Simulation summary

Within r2SCAN, a Si dopant on a Ge site (Si_Ge) (5-fold site) in Ge3 La1 Ru1 [#107] (1/15 substitution) is found to have a lattice parameter a of 4.429 Å, a c of 10.11 Å, an average distance from the dopant site to its nearest neighbor of 2.299 Å and a relative change in volume per atom of -0.596 %.

α-lithium aluminum oxide [#166] was studied in PBEsol, where its volume equals 8.0 Å³ per atom. Experiment gives LiAlO2 (P41212) a volume of 10.52 Å³/atom (diffraction).

Within HSE06, a Sr dopant on a K site (Sr_K) in B2 K2 O6 Zr1 [#166] (1/8 substitution) (remark: doubtful: it includes the strain energy of another functional's geometry) is found to have an energy of substitution of 0.41 eV.

Within PET-OMat-S (machine-learned potential), As3 Pt2 Sb1 Sr2 [#38] (remark: doubtful: the cell and its end members may not have kept one structure) is found to have an enthalpy of mixing ΔH_mix from the Cmcm end members SrPtAs₂ and SrPtSb₂ of 18.68 meV atom⁻¹.